Computed values

formula  symmetry  system  theory  remark  result  experiment
CaPdCuGa2  I-4m2  -  DFT-r2SCAN  -  volume 18.5 Å³ per atom  -
cubic inverse perovskite Ca3SiO  -  -  TASK  -  theoretical smallest direct gap 0.683 eV  Ca3SiO (Pnma): band gap = 0.87 eV (powder, diffuse reflectance)
CaFeSb2O6  R3  -  PBEsol+SOC  -  largest spin moment on one atom 3.607 μB; largest orbital moment on one atom, in size 0.077 μB  -
KTmS2  R-3m  -  LDA+U  doubtful: the run may have ended in a false, metastable or unconverged electronic or spin state  net moment 0.45 μB per atom  -
Sc2Zr2O7  Fd-3m  -  DFT-r2SCAN  -  energy of formation -3.59 eV per atom  -
VSi4C4Sn  Cm  -  DFT-r2SCAN  doubtful: it includes the strain energy of another functional's geometry  energy of formation 0.17 eV per atom  -
rutile VO2  -  -  MACE-MPA-0 (machine-learned potential)  -  volume 10.3 Å³ per atom  volume = 9.77 Å³/atom (diffraction)
Co4Ni3Ga  I4/mmm  -0.5% biaxial strain in the (001) plane  DFT-PBEsol  -  lattice constant a 3.438 Å; lattice constant c 14.40 Å; density 9.401 g/cm³; mean distance to the nearest neighbour 2.431 Å; shortest distance from Co to its first shell of neighbours 2.431 Å; longest distance from Co to its first shell of neighbours 2.529 Å  -
MgCdZn4Se6  Cm  -  DFT-r2SCAN  -  hole mass (harmonic mean over directions) 0.378 m_e  -
ScMnGe  P4/nmm  -  DFT-HSE06  doubtful: it includes the strain energy of another functional's geometry  energy of formation -0.47 eV per atom  -
Pt3CuNi4  Pmm2  -  MACE-MPA-0 (machine-learned potential)  -  volume 13.0 Å³ per atom  -
TlGeP  P3m1  -  rSCAN  -  reflectance at 589 nm 41.59 %; refractive index at 589 nm 3.594; extinction coefficient at 589 nm 1.873; refractive index at 193 nm 1.138; extinction coefficient at 193 nm 2.420  -